Computed values

formula & space group & system & functional & remark & electron affinity (EA) [eV] & observed \\
\hline
GaAl2As3 & - & (010) film, about 12 Å thick ({110} on the underlying cubic axes), with Sb for the outermost As & PBE & - & 3.99 & - \\
AsClLuTl & R3m & 2D sheet, 2 layers & r2SCAN & doubtful & 3.62 & - \\
HgTe$_{2}$Zn & R3m & (11$\bar{2}$0) surface, 6.7 Å film & PBEsol & - & 3.98 & - \\
Cd$_{3}$MgTe$_{4}$ & R3m & (11$\bar{2}$0) surface, 11.5 Å film & LDA & - & 3.88 & - \\
beta-gallium oxide & C2/m & (100) surface, 18.2 Å film & PBE+D4 & - & 5.05 & electron affinity 4 eV (single crystal, (100) face, photoemission spectroscopy) \\
HfSnS4 & - & (110) film, about 8 Å thick ({100} on the underlying cubic axes), with O for the outermost S & PBEsol & - & 5.12 & - \\
wurtzite-derived magnesium germanium nitride & - & (010) surface, 6.7 Å film & LDA & - & 3.86 & - \\
HgZnSSe & R3m & (11-20) surface, 16.3 Å film & r2SCAN & - & 4.70 & - \\
antimony oxybromide & - & 2D sheet & PBEsol & - & 4.95 & - \\
BiSbTe3 & - & neutral Bi-on-Sb antisite in a sheet, 20-atom cell & PBE & - & 4.40 & - \\
alpha-lead dioxide & Pbcn & (100) surface, 5.1 Å film & PBE & - & 7.07 & - \\
cesium oxide & - & thin (11$\bar{2}$0)-oriented layer, about 8 Å thick, with Rb for the outermost Cs & HSE06@PBE & - & 1.31 & - \\
CdCu$_{2}$S$_{4}$Ti & I$\bar{4}$2m & (100) surface, 10.9 Å film & r2SCAN & - & 5.58 & - \\
Ga$_{2}$SSe & R3m & 2D sheet, 1 layer & PBE+D3(BJ) & doubtful & 3.66 & - \\
GeO$_{4}$Si & P2$_{1}$/c & (010) surface, 4.4 Å film & PBEsol & - & 5.65 & - \\
In$_{2}$N$_{5}$Y$_{3}$ & R$\bar{3}$m & (11$\bar{2}$0) surface, 6.9 Å film & r2SCAN & - & 2.81 & - \\